Computed values

cubic ordered Al0.75Ga0.25P (space group P-43m, No. 215), uniaxial [001] strain of +1.5% by PBEsol -> average volume per atom 20.5 Å3/atom
trigonal Ga3Sc2YN6 (space group P3m1, No. 156) by PET-MAD-S 1.6 (machine-learned potential) -> average volume per atom 10.8 Å3/atom
cubic SnO2 (space group Fd-3m, No. 227) by rigid-ion Morse (force field) -> average volume per atom 29.0 Å3/atom; vs experiment: SnO2 (P42/mnm): volume 11.92 Å³/atom (diffraction)
In6N3P2As (space group P3m1) by MACE-MPA-0 (machine-learned potential) -> average volume per atom 21.2 Å3/atom
orthorhombic Zn2Pb2SeTe3 (space group Pmmm, No. 47) by PBE -> average volume per atom 29.1 Å3/atom
4H-SiC, under 2.5 GPa pressure by r2SCAN -> average volume per atom 10.2 Å3/atom; vs experiment: SiC (R3m) at ambient pressure: volume 10.36 Å³/atom (diffraction)
cubic TiO2 (space group Fm-3m, No. 225) by LDA -> average volume per atom 8.9 Å3/atom; vs experiment: TiO2 (P42/mnm): volume 10.40 Å³/atom (diffraction)
CdI2-type HfS2 by PBE+D3(BJ) -> average volume per atom 21.6 Å3/atom
trigonal Pt3Mo2 (space group P-3m1, No. 164) by r2SCAN -> average volume per atom 15.6 Å3/atom
hexagonal HfTe2 (space group P63/mmc, No. 194) by r2SCAN+D3(BJ) -> average volume per atom 30.9 Å3/atom
hexagonal TaAsI (space group P-6m2, No. 187) by PBE+D3(BJ) -> average volume per atom 22.4 Å3/atom
NaLiPd6 (space group C2/m), +1% biaxial strain in the (001) plane by PET-OMat-S (machine-learned potential) -> average volume per atom 15.6 Å3/atom